DFT results

| Crystal | Space group | Case | Functional | Result | experiment |
|---|---|---|---|---|---|
| ordered Hf0.5Ti0.5N | R3m, rhombohedral | - | GGA-PBEsol | unit cell dimension a 3.336 Å; c lattice constant 16.30 Å; calculated density 8.066 g/cm³; nearest-neighbor distance averaged over all atoms 2.012 Å | - |
| Ge3Si | P-4m2 | - | r²SCAN | unit cell dimension a 3.966 Å; c lattice constant 5.604 Å; calculated density 4.635 g/cm³; nearest-neighbor distance averaged over all atoms 2.418 Å; shortest center-to-vertex distance in the Ge coordination polyhedron 2.409 Å; longest Ge bond length in the first coordination shell 2.447 Å | - |
| aluminium | - | - | GGA-PBEsol | unit cell dimension a 4.018 Å; calculated density 2.764 g/cm³; nearest-neighbor distance averaged over all atoms 2.841 Å; average distance from Al to its 12 nearest neighbors 2.841 Å | a = 4.05 Å (fcc, 298 K, X-ray diffraction), density = 2.7 g/cm³ (fcc) |
| KI | Fm-3m | - | GGA-PBEsol | unit cell dimension a 7.015 Å; calculated density 3.194 g/cm³; nearest-neighbor distance averaged over all atoms 3.508 Å; average distance from I to its 6 nearest neighbors 3.508 Å | a = 7.05 Å (298 K), density = 3.12 g/cm³ (293 to 298 K) |
| tantalum monophosphide | I41md, tetragonal | - | GGA-PBEsol | unit cell dimension a 3.311 Å; c lattice constant 11.29 Å; calculated density 11.38 g/cm³; nearest-neighbor distance averaged over all atoms 2.510 Å | a = 3.32, c = 11.34 Å (body-centred tetragonal, non-centrosymmetric, single crystal, 300 K, x-ray diffraction), density = 11.15 g/cm³ (tetragonal, theoretical density) |
| L12 Ni3Ge | - | pressure: 12 GPa | GGA-PBEsol | unit cell dimension a 3.468 Å; calculated density 9.901 g/cm³; nearest-neighbor distance averaged over all atoms 2.452 Å; shortest center-to-vertex distance in the Ni coordination polyhedron 2.452 Å; longest Ni bond length in the first coordination shell 2.452 Å; volume change -4.759 % | Ni3Ge (ordered Cu3Au type, Pm-3m) at ambient pressure: a = 3.57 Å |
| ordered Cd0.5Zn0.5Se | P3m1, trigonal | - | GGA-PBEsol | unit cell dimension a 4.128 Å; c lattice constant 6.838 Å; calculated density 5.523 g/cm³; nearest-neighbor distance averaged over all atoms 2.493 Å | - |
| cristobalite-type BPO4 | I-4 | at 3 GPa | GGA-PBEsol | unit cell dimension a 4.277 Å; c lattice constant 6.653 Å; calculated density 2.887 g/cm³; nearest-neighbor distance averaged over all atoms 1.474 Å; shortest center-to-vertex distance in the P coordination polyhedron 1.536 Å; longest P bond length in the first coordination shell 1.536 Å | BPO4 (H0_7, I-4) at ambient pressure: a = 4.341, c = 6.653 Å; BPO4 (high-cristobalite type, I-4) at ambient pressure: density = 2.802 g/cm³ (X-ray density) |
| BeZnSeTe | R3m, rhombohedral | -1% biaxial strain parallel to (0001) | GGA-PBEsol | unit cell dimension a 3.936 Å; c lattice constant 19.52 Å; calculated density 5.343 g/cm³; nearest-neighbor distance averaged over all atoms 2.316 Å; shortest center-to-vertex distance in the Se coordination polyhedron 2.208 Å; longest Se bond length in the first coordination shell 2.429 Å | - |
| rock-salt calcium monosulfide | Fm-3m, cubic | pressure: 3 GPa | GGA-PBEsol | unit cell dimension a 5.549 Å; calculated density 2.804 g/cm³; nearest-neighbor distance averaged over all atoms 2.775 Å; shortest center-to-vertex distance in the Ca coordination polyhedron 2.775 Å; longest Ca bond length in the first coordination shell 2.775 Å; volume change -4.337 % | CaS (Fm-3m) at ambient pressure: a = 5.695 Å (powder, 298 K); CaS (oldhamite, cubic, Fm-3m) at ambient pressure: density = 2.59 g/cm³ |
| CaCu5-type SrCu5 | P6/mmm, hexagonal | - | GGA-PBEsol | unit cell dimension a 5.193 Å; c lattice constant 3.957 Å; calculated density 7.284 g/cm³; nearest-neighbor distance averaged over all atoms 2.568 Å | a = 5.261, c = 4.058 Å (diffraction) |
| hcp Re | P63/mmc | at 7.5 GPa | GGA-PBEsol | unit cell dimension a 2.734 Å; c lattice constant 4.415 Å; calculated density 21.64 g/cm³; nearest-neighbor distance averaged over all atoms 2.714 Å; shortest center-to-vertex distance in the Re coordination polyhedron 2.714 Å; longest Re bond length in the first coordination shell 2.734 Å | Re (P63/mmc) at ambient pressure: density = 21.02 g/cm³ (at STP); Re (hcp, P63/mmc) at ambient pressure: a = 2.761, c = 4.458 Å (X-ray diffraction) |
| Al3P2As | I-4m2, tetragonal | - | GGA-PBEsol | unit cell dimension a 3.920 Å; c lattice constant 16.60 Å; calculated density 2.836 g/cm³; nearest-neighbor distance averaged over all atoms 2.389 Å | - |
| β-PdZn | P4/mmm, tetragonal | - | GGA-PBEsol | unit cell dimension a 2.865 Å; c lattice constant 3.339 Å; calculated density 10.41 g/cm³; nearest-neighbor distance averaged over all atoms 2.625 Å | a = 2.899, c = 3.346 Å (diffraction) |
| rutile-type ruthenia | - | [110] axis strained uniaxially by +1.5% | GGA-PBEsol | unit cell dimension a 4.502 Å; c lattice constant 3.073 Å; calculated density 7.096 g/cm³; nearest-neighbor distance averaged over all atoms 1.943 Å; shortest center-to-vertex distance in the Ru coordination polyhedron 1.932 Å; longest Ru bond length in the first coordination shell 1.981 Å | unstrained RuO2 (P42/mnm): a = 4.49, c = 3.106 Å; unstrained RuO2 (rutile, P42/mnm): density = 6.97 g/cm³ |
| 2H-stannic sulfide | - | -3% biaxial strain parallel to (0001) | PBE+D3(BJ) | unit cell dimension a 3.558 Å; c lattice constant 5.930 Å; calculated density 4.670 g/cm³; nearest-neighbor distance averaged over all atoms 2.553 Å; shortest center-to-vertex distance in the S coordination polyhedron 2.553 Å; longest S bond length in the first coordination shell 2.553 Å | unstrained SnS2 (berndtite C6, P-3m1): a = 3.639, c = 5.868 Å; unstrained SnS2 (hexagonal, P-3m1): density = 4.51 g/cm³ |
| aluminium arsenide | - | +2% biaxial strain parallel to (111) | GGA-PBEsol | unit cell dimension a 5.738 Å; calculated density 3.585 g/cm³; nearest-neighbor distance averaged over all atoms 2.463 Å; shortest center-to-vertex distance in the As coordination polyhedron 2.463 Å; longest As bond length in the first coordination shell 2.492 Å; out-of-plane strain ε_⊥ for the (111) orientation -1.046 % | unstrained AlAs (F-43m): density = 3.7 g/cm³; unstrained AlAs (cubic, F-43m): a = 5.63 Å |
| cassiterite (tin(IV) oxide) | - | +1.5% biaxial strain parallel to (001) | GGA-PBEsol | unit cell dimension a 4.847 Å; c lattice constant 3.189 Å; calculated density 6.681 g/cm³; nearest-neighbor distance averaged over all atoms 2.074 Å; shortest center-to-vertex distance in the Sn coordination polyhedron 2.074 Å; longest Sn bond length in the first coordination shell 2.101 Å | unstrained SnO2 (P42/mnm): density = 6.95 g/cm³ (298 K); unstrained SnO2 (tetragonal, P42/mnm): a = 4.738, c = 3.187 Å |
| Na2HgO2 | I4/mmm, tetragonal | -4.5% biaxial strain parallel to (001) | GGA-PBEsol | unit cell dimension a 3.255 Å; c lattice constant 13.49 Å; calculated density 6.473 g/cm³; nearest-neighbor distance averaged over all atoms 2.121 Å; out-of-plane strain ε_⊥ for the (001) orientation 1.384 % | unstrained Na2HgO2 (I4/mmm): a = 3.413, c = 13.3 Å (diffraction) |
| L12 Ni3Sn | Pm-3m, cubic | - | GGA-PBEsol | unit cell dimension a 3.678 Å; calculated density 9.842 g/cm³; nearest-neighbor distance averaged over all atoms 2.600 Å | a = 3.734 Å (single crystal, single-crystal X-ray diffraction) |
| NiAl5 | P4/mmm | - | r²SCAN | unit cell dimension a 2.787 Å; c lattice constant 11.22 Å; calculated density 3.690 g/cm³; nearest-neighbor distance averaged over all atoms 2.635 Å | - |
| SrAlGe | P-6m2, hexagonal | - | GGA-PBEsol | unit cell dimension a 4.289 Å; c lattice constant 4.649 Å; calculated density 4.199 g/cm³; nearest-neighbor distance averaged over all atoms 2.783 Å | a = 4.304, c = 4.741 Å (experimental lattice constant quoted from Evans et al.) |
| Sc2GaN3 | I4/mmm, tetragonal | - | GGA-PBEsol | unit cell dimension a 3.122 Å; c lattice constant 13.13 Å; calculated density 5.233 g/cm³; nearest-neighbor distance averaged over all atoms 2.151 Å | - |
| B2NP | P3m1, trigonal | - | r²SCAN | unit cell dimension a 2.890 Å; c lattice constant 4.857 Å; calculated density 3.147 g/cm³; nearest-neighbor distance averaged over all atoms 1.697 Å; shortest center-to-vertex distance in the N coordination polyhedron 1.601 Å; longest N bond length in the first coordination shell 1.741 Å | - |